First-principles data

Crystal & Symmetry & System & Functional & Remark & Result & experimental value \\
\hline
InS & P6_3/mmc & isolated sheet, 1 ML & PBEsol+D3(BJ) & - & electron affinity 4.48 eV & - \\
ordered In0.25Ga0.75S & P3m1 & arsenic-for-sulfur substitution (AsS) (site 2 of 4), substitution level 1/16 & PBE+D3(BJ) & - & substitution energy 2.31 eV & - \\
ordered GaP0.6As0.4(11-20) slab & R3m & 5.9 Å thin film & revTPSS & - & computed band gap 0.25 eV & bulk GaP0.6As0.4 (alloy, F-43m): band gap = 2.1 eV (300 K) \\
D022 VAl3(100) slab & I4/mmm & 5.7 Å thin film & PBE & - & work function 4.40 eV & - \\
BeGeAs2 & R3m & - & RPBE & - & density of states within about 0.2 eV of the Fermi level 0.050 states/eV per atom & - \\
CoPtAgAl(110) slab & F-43m & 6.4 Å thin film & PBEsol & - & surface energy 1.56 J/m2 & - \\
HfTiSi2O8 & P1 & - & PET-OMat-S (machine-learned potential) & doubtful & energy of mixing from TiSiO4 and HfSiO4 in the C2 structure -2.542 meV/atom & - \\
CaBi2(001) slab & Cmcm & 6.8 Å thin film & r²SCAN+D3(BJ) & doubtful: it includes the strain energy of another functional's geometry & surface energy 0.80 J/m2 & - \\
SiO2(010) slab & Pna2_1 & 14.3 Å thin film & PBE & - & electron affinity 4.28 eV & SiO2 (amorphous): electron affinity = 0.9 eV (298 K) \\
ordered Zr0.25Ti0.75O2 & Cmmm & neutral titanium vacancy (VTi) (site 2 of 2), 24-atom supercell & r²SCAN+D3(BJ) & - & net spin moment of the cell 3.976 μB; largest spin moment on one atom 1.151 μB & - \\
Si & R-3m & phosphorus substitutional (PSi), biaxial ε∥ = -2.4% on (111), doping level 1/32 & PET-OMAD-S (machine-learned potential) & - & substitution energy 0.04 eV & - \\
Al2InGa3N3P3 & P31m & neutral antisite gallium on the aluminum sublattice (GaAl), 36 atoms per supercell, pure elements as reference & SCAN & doubtful: it includes the strain energy of another functional's geometry & formation energy 1.58 eV & - \\
MgHf2N3I & P4/mmm & zinc-for-magnesium substitution (ZnMg), substitution level 1/4 & PBE & - & substitution energy 2.26 eV & - \\
Zn5S4Se & I-4 & Al substituting for Zn (next to 4 S), 1 in 15 & r²SCAN & doubtful: it includes the strain energy of another functional's geometry & substitution energy 1.40 eV & - \\
orthorhombic Ni2Si & - & - & PBEsol & - & lattice constant a 4.905 Å; lattice constant b 3.708 Å; lattice constant c 7.005 Å & a = 7.061, b = 4.992, c = 3.741 Å (orthorhombic Co2Si-type, 300 K, Pbnm setting, powder x-ray diffraction, on the paper's own axes) \\
ordered Hf0.5Zr0.5Se2 & C2/m & - & PBE+D3(BJ) & - & mean spacing of the layers 6.057 Å & - \\
Cu4OSe & P-43m & (110) surface, 13.2 Å film & HSE06 & - & computed smallest direct gap 1.475 eV & - \\
Au4PbGe & I-4m2 & - & r²SCAN & - & density 14.32 g/cm³; mean distance from Pb to its 16 nearest neighbours 3.317 Å; mean distance from Ge to its 16 nearest neighbours 3.316 Å & - \\
CsKPO3F & Pnma & - & r²SCAN & doubtful & hole mass (harmonic mean over directions) 5.335 m_e & - \\
TiSeTe & P-6m2 & Nb substituting for Ti (next to 6 Se), 12.5% Nb & rev-vdW-DF2 & - & lattice constant a 3.575 Å; lattice constant c 13.22 Å; mean distance from the doped site to its 6 nearest neighbours 2.619 Å; change in volume per atom 0.027 % & - \\
Mo2Ni3P(10-10) slab & P6_3/mmc & 4.1 Å thin film & PET-OMat-S (machine-learned potential) & - & surface energy 2.35 J/m2 & - \\
K2MgZnF6 & Fm-3m & - & SevenNet-l3i5 (machine-learned potential) & - & formation energy -2.97 eV/atom & - \\
In2Al5GaAs5N3 & Pm & - & r²SCAN & - & mean distance from Ga to its nearest neighbour 2.170 Å; mean distance from Al to its nearest neighbour 1.933 Å & - \\
B2 FeRh(110) slab & Pm-3m & 4.3 Å thin film & PBE & - & work function 4.70 eV & - \\
Cs2LiGaCl6 & P4/mmm & - & HSE06@PBE & - & computed band gap 2.06 eV & - \\
Si5C & P3m1 & phosphorus-for-carbon substitution (PC), substitution level 1/4 & PBEsol & doubtful: it includes the strain energy of another functional's geometry & substitution energy -2.15 eV & - \\
ordered GeS0.5Te0.5(010) slab & Cm & 10.0 Å thin film & PET-OMat-S (machine-learned potential) & - & surface energy 0.30 J/m2 & - \\
ordered Ta0.25Nb0.75C & Pmm2 & - & PBE & - & density of states within about 0.4 eV of the Fermi level 0.232 states/eV per atom & - \\
ZrCoNiSi2 & I-4m2 & (100) surface, 5.6 Å film & PBEsol & - & work function 4.57 eV & - \\
Pt3Rh & Pm-3m & - & PBE & - & volume 15.2 Å³/atom & - \\
SiC & C2/m & - & PBE+D4 & - & computed gap between filled and empty levels 0.000 eV & - \\
rock-salt NaI & - & neutral iodine vacancy (VI), 32-atom supercell & r²SCAN & - & net spin moment of the cell 1 μB; largest spin moment on one atom 0.021 μB & - \\